formula  space group  system  functional  calculated bandgap energy [eV]  experimental value
Au2 Nb1  I4/mmm  (001) facet, slab thickness = 18.1 Å  HISS  0.0  -
Cd4Te2SSe  Cm  -  evGW@r2SCAN  1.4  -
Cd1 La1 Pd1  P-62m  (10-10) facet, slab thickness = 6.6 Å  HSE06  0.0  -
CsGaBr4  Pnma  (001) surface, 10.0 Å film  HSE06  4.9  -
As1 Ba2 H2 Mg2 P1  P31m  -  DD-RSH-CAM  2.7  -
ordered AgAl0.5Ga0.5STe  C2  -  LDA  0.7  -
Mn1 Ta1  -  (110)-oriented slab, thickness of about 13 Å, with substitution of the outermost Mn by Fe  HSE12  0.0  -
Hf2GaN  R-3m  (11-20) surface, 9.5 Å film  HSE06  0.0  -
ordered Sn2.5Si0.5C  Pm  -  HSE06  0.0  -
Ag4 Al1 Au5  P4/mmm  (110) facet, slab thickness = 6.2 Å  r²SCAN  0.0  -
Ce1 Ru1 Si3  I4mm  (100) facet, slab thickness = 4.1 Å  PBEsol  0.0  bulk Ce1 Ru1 Si3 (I4mm): band gap = 0 eV (a metal, no gap)
Ca5Pd4Ag  P4/mmm  (110) surface, 9.9 Å film  PBEsol  0.0  -
Cs1 I3 Yb1  Pnma  -  r²SCAN  1.4  -
Ir2 Ni1 Ru3  P3m1  (11-20) facet, slab thickness = 6.7 Å  HSE06  0.0  -
Ru2 Si1  -  (010)-oriented slab, thickness ≈ 8 Å  HSE06  0.0  -
Sc2Ni2Zn  -  (010) film, about 8 Å thick (on the ordered crystal's own axes), with Ir for the outermost Ni  optPBE-vdW  0.0  -
CoRhAs2  P21/m  (010) surface, 5.3 Å film  PBEsol+DMFT  0.0  -
Ge1 Sn1 Te3  P-31m  free-standing 2D crystal, thickness of 3 layers  HISS  0.0  -
Br2 Cl4 Rb2 Ti1  I4/mmm  -  PBEsol  1.7  -
Mo1 Ni2 Si2  P4/mbm  (100) facet, slab thickness = 10.1 Å  HISS  0.0  -
ordered Sc0.5Ga0.5N  Cm  (010) facet, slab thickness = 5.1 Å  r²SCAN  1.8  -
In1 Sc1 Se3 Zn1  P21/m  (100) facet, slab thickness = 14.6 Å  HSE06  1.8  -
ordered InP0.8Sb0.2  Imm2  (010) facet, slab thickness = 10.6 Å  sX-LDA  0.6  -
Co8 W1  I4/mmm  (001) facet, slab thickness = 5.2 Å  PBEsol  0.0  -
La4AsPTe2  Pmm2  -  r²SCAN  0.0  -
ordered TaPtAl0.75In0.25  P-43m  -  DD-r2SCANH  1.1  -
TlInSe  -  (100) film, about 11 Å thick (on the ordered crystal's own axes), with Cs for the outermost Tl  PBEsol  0.2  -
Ca4 La1 Se5  -  (001)-oriented slab, ~15 Å slab cut parallel to {100} of the cubic parent structure, with Mg occupying the outermost Ca sites  HSEsol+SOC  0.0  -
CaNbB4  -  (11-20) film, about 8 Å thick  HSE06  0.0  -
ordered RbKZnSi0.5Ge0.5  Amm2  -  evGW0@r2SCAN  1.2  -
Mo3 Ta3 W2  Immm  (010) facet, slab thickness = 9.0 Å  HSE06  0.0  -
ScIn3GaN5  R3m  -  HSE06  1.4  -